Task: estimate the revPBE result for NbTaN2 (P3m1).
Answer: D(E) averaged from about 0.2 eV below to about 0.2 eV above EF 0.255 states/eV per atom and Fermi velocity averaged over the Fermi surface 3.269 10⁵ m/s

In the lab, Co (Fm-3m) shows a volume of 11.13 Å³/atom (291 K, diffraction).
Q: What does MEAM (force field) give for Co (Im-3m)?
A: The average volume per atom is 11.1 A^3/atom.

Q: What does r2SCAN+D3(BJ) give for GaB5N6 (P-62m) (-0.8% (11-20) biaxial strain)?
A: The length of lattice vector a is 4.508 angstrom, the lattice constant c is 6.399 angstrom, the ρ_calc is 3.048 g/cm³, the mean distance to the closest neighbouring atom is 1.480 angstrom, the shortest bond length from Ga to its first coordination sphere is 1.752 angstrom and the longest Ga–neighbour distance in the first coordination sphere is 1.753 angstrom.

Q: What does SCAN give for NbTaO5 (Pmn2_1)?
A: The average volume per atom is 13.8 A^3/atom.